Simulation summary

[r2SCAN+rVV10] Pb2CdAs2 in R-3m: volume per atom = 26.4 Å³/atom
[r2SCAN+rVV10] ZrLi2TeO6 in R3: volume per atom = 10.6 Å³/atom [measured: volume = 10.69 Å³/atom (diffraction)]
[r²SCAN] GaCo5 in P-62m: volume per atom = 11.1 Å³/atom
[HSE] rubidium lanthanum tantalate in P4/mmm: volume per atom = 15.4 Å³/atom
[r2SCANh] PaScSe4 in R-3m: volume per atom = 24.8 Å³/atom
[r²SCAN] ThBa6O8 in Fm-3m: volume per atom = 22.1 Å³/atom
[r²SCAN] Ru2CaGe2 in I4/mmm: volume per atom = 18.1 Å³/atom
[r²SCAN] Tm3InC in Pm-3m: volume per atom = 22.3 Å³/atom